Simulation summary

1. CuAl0.25In0.75S2 (I-42d, #122), substitutionally disordered alloy: DFT (r2SCAN) V/N 20.5 Å³ per atom
2. HfN0.733C0.267 (Fm-3m, #225), substitutionally disordered alloy: DFT (r2SCAN) V/N 11.8 Å³ per atom
3. Td-IrNbTe4 (Pmn2_1, #31): r2SCAN+rVV10 V/N 26.6 Å³ per atom
4. CuAl0.75In0.25S2 (I-42d, #122), substitutionally disordered alloy: DFT (r2SCAN) V/N 19.0 Å³ per atom
5. orthorhombic CrLaO3 (Pnma, #62): r2SCAN+U V/N 11.8 Å³ per atom [experimental value: volume 11.76 Å³/atom (293 K, diffraction)]
6. C5H8NO8PSr2 (P-1): r2SCAN+rVV10 V/N 10.6 Å³ per atom [experimental value: volume 10.93 Å³/atom (295 K, diffraction)]
7. wollastonite-1A (CaSiO3): DFT (r2SCAN) V/N 13.2 Å³ per atom [experimental value: volume 12.18 Å³/atom (diffraction)]
8. hexagonal NbCrBa2O6 (P6_3/mmc, #194): r2SCAN+U V/N 13.5 Å³ per atom
9. Al0.733V0.267Sb (F-43m, #216), substitutionally disordered alloy: r2SCAN+rVV10 V/N 29.4 Å³ per atom
10. murdochite-type MnNi6O8: r2SCAN+U V/N 9.7 Å³ per atom [experimental value: volume 9.60 Å³/atom (diffraction)]
11. (Nb0.75Sb0.25)2O5 (C2/c, #15), substitutionally disordered alloy: DFT (r2SCAN) V/N 11.9 Å³ per atom
12. Cu2Hg0.25Fe0.75GeS4 (I-42m, #121), substitutionally disordered alloy: DFT (r2SCAN) V/N 18.8 Å³ per atom